First-principles data

r2SCAN+rVV10 predicts that Cu₇Zn₄Ge [#2] has an average volume per atom of 12.3 Å³ per atom.
Measurements on YbFeO3 (Pnma) find a volume of 11.01 Å³/atom (diffraction). DFT-r2SCAN gives orthoferrite YbFeO₃ an average volume per atom of 10.9 Å³ per atom.
r2SCAN+rVV10 gives BaSiO₃ [#99] an average volume per atom of 12.4 Å³ per atom.
DFT-HSE06 predicts that MgIrO₄ [#14] has an average volume per atom of 10.8 Å³ per atom.
DFT-r2SCAN predicts that YCr(BO₃)₂ [#148] has an average volume per atom of 10.2 Å³ per atom.
DFT-HSE06 gives Sr2Zn3As2O2 [I4/mmm] an average volume per atom of 17.7 Å³ per atom.
HSE06+D3 predicts that Hg₃ZnTe₄ [#121] has an average volume per atom of 31.8 Å³ per atom.
As measured, NaZr2(AsO4)3 (R-3c) has a volume of 15.52 Å³/atom (diffraction). DFT-r2SCAN gives NaZr2(AsO4)3 [R-3c] an average volume per atom of 15.7 Å³ per atom.
DFT-PBEsol gives Ti₅Nb [#8] an average volume per atom of 16.8 Å³ per atom.
DFT-HSE06 predicts that Cu₂BeSiS₄ [#121] has an average volume per atom of 16.8 Å³ per atom.
r2SCAN+rVV10 predicts that Li₂SrSe₂ [#164] has an average volume per atom of 22.9 Å³ per atom.
r2SCAN+rVV10 predicts that Cu2ZnSnTe2Se2 [P1] (no spin) has an average volume per atom of 25.4 Å³ per atom.